Calculated properties

Compound & Space group & Case & observed & Theory & Remark & Result \\
\hline
half-Heusler ScPdSb & F$\bar{4}$3m, #216 & (001) in-plane biaxial strain of +1% & unstrained ScPdSb (F-43m): band gap = 0.23 eV & HSE06 & - & calculated band gap 0.4 eV \\
VReS₃Se & P3m1, trigonal & - & - & rVV10 & without LO-TO splitting & top optical phonon 404 cm⁻¹ \\
BaSr$_2$CaPt & P4/mmm, #123 & - & - & AM05 & - & lowest optical phonon at the zone centre (negative if imaginary) 36.63 cm⁻¹ \\
Zn$_2$GeSiN$_4$ & I$\bar{4}$, #82 & - & - & r2SCAN & - & mean electron mass 0.26 electron masses \\